Crystal	Space group	Functional	Result	experiment
AgCd₂InSe₄	I4̄2m	HSE06 with independent particles	electronic permittivity by independent particles on HSE06's bands 6.19; absorption coefficient at 248 nm on HSE06's bands 49.67 per μm	-
Ca2VO4	Fd-3m	HSE06 with independent particles	electronic permittivity by independent particles on HSE06's bands 3.58; absorption coefficient at 193 nm on HSE06's bands 28.46 per μm	-
stannite-type Cu₂CdSiTe₄	-	HSE06 with independent particles	electronic permittivity by independent particles on HSE06's bands 8.64; absorption coefficient at 248 nm on HSE06's bands 99.13 per μm	-
CaMnPF	P4/nmm	HSE06 with independent particles	electronic permittivity by independent particles on HSE06's bands 6.58; absorption coefficient at 193 nm on HSE06's bands 92.34 per μm	-
Na5CoO2Se	P4/mmm	HSE06 with independent particles	electronic permittivity by independent particles on HSE06's bands 3.53; absorption coefficient at 193 nm on HSE06's bands 54.47 per μm	-
Cu2SiS3	Cmc21	HSE06 with independent particles	electronic permittivity by independent particles on HSE06's bands 6.43; absorption coefficient at 248 nm on HSE06's bands 63.80 per μm	-
NaZn₂GaTe₄	I4̄2m	HSE06 with independent particles	electronic permittivity by independent particles on HSE06's bands 6.61; absorption coefficient at 248 nm on HSE06's bands 83.31 per μm	-
ErCu₃S₃	R3̄	HSE06 with independent particles	electronic permittivity by independent particles on HSE06's bands 7.14; absorption coefficient at 193 nm on HSE06's bands 91.01 per μm	-
Sr2VO4	Fd-3m	HSE06 with independent particles	electronic permittivity by independent particles on HSE06's bands 3.55; absorption coefficient at 193 nm on HSE06's bands 33.18 per μm	Sr2VO4 (tetragonal K2NiF4-type, I4/mmm): electronic permittivity 5.93 (ceramic, 13 K, infrared reflectivity)
MgZn₃Se₄	I4̄2m	HSE06 with independent particles	electronic permittivity by independent particles on HSE06's bands 5.35; absorption coefficient at 248 nm on HSE06's bands 41.68 per μm	-
RaMnPF	P4/nmm	HSE06 with independent particles	electronic permittivity by independent particles on HSE06's bands 5.93; absorption coefficient at 248 nm on HSE06's bands 74.44 per μm	-
NaZn₂InTe₄	I4̄2m	HSE06 with independent particles	electronic permittivity by independent particles on HSE06's bands 6.52; absorption coefficient at 248 nm on HSE06's bands 86.49 per μm	-